Simulation summary

When ordered GeS0.5Se0.5 (space group Pmmn, No. 59) is calculated with PBE, the theoretical smallest direct gap is 0.197 eV. In the lab, GeS0.5Se0.5 (alloy, Pnma) shows a smallest direct gap of 1.38 eV (polarised absorption and photoreflectance).